First-principles data

- Cu2GaAlO4 (space group P-3m1): MACE-MPA-0+D3(BJ) (machine-learned potential) bulk modulus K 163 GPa
- Ag (space group Fm-3m): GFN1-xTB (tight binding) bulk modulus K 113 GPa; vs experiment: bulk modulus 101 GPa